Computed values

ordered In₀.₇₅Al₀.₂₅As₀.₇₅Sb₀.₂₅ (Pmm2), at 2 GPa; hybrid DFT (HSE06); calculated smallest direct gap 0.679 eV
ordered Sn₀.₅Ge₀.₅O₂ (I4̄m2), -0.8% biaxial strain in the (001) plane; hybrid DFT (HSE06); calculated smallest direct gap 3.812 eV
LiCaBN2 (I-4m2); hybrid DFT (HSE06); calculated smallest direct gap 3.885 eV
silicon phosphide (R3m); HSE06+D3(BJ); calculated smallest direct gap 2.730 eV [experiment: SiP (Cmc21): band gap = 1.71 eV]
ordered Hg₀.₅Mg₀.₅Se₀.₇₅Te₀.₂₅ (P4̄m2), +1.6% biaxial strain in the (100) plane; DFT-LDA (remark: doubtful: the gap is so narrow that the bands may be crossed or inverted); calculated smallest direct gap 0.029 eV
Cu₂ZnPbSe₄ (I4̄), at 4 GPa; HISS (remark: doubtful); calculated smallest direct gap 0.620 eV
HgAlSeI (P3m1), on the lattice of HgAlTeI; WC; calculated smallest direct gap 0.343 eV
calcite calcium carbonate (R3̄c), +1.5% biaxial strain in the (10-10) plane; DFT (PBEsol); calculated smallest direct gap 5.056 eV
Ba₃PbTa₂O₉ (P3̄m1); hybrid DFT (HSE06); calculated smallest direct gap 3.924 eV
ordered Mg₁.₅Zn₀.₅OS (C2); DSH; calculated smallest direct gap 4.501 eV
cubic barium zirconate (Pm3̄m), +1% uniaxial strain along [001]; QSGW; calculated smallest direct gap 5.949 eV [experiment: unstrained BaZrO3 (cubic perovskite, Pm-3m): smallest direct gap = 5.3 eV (Gamma-Gamma)]
ZrHf₂SSe₅ (P3m1), at 1.5 GPa; DSH; calculated smallest direct gap 1.737 eV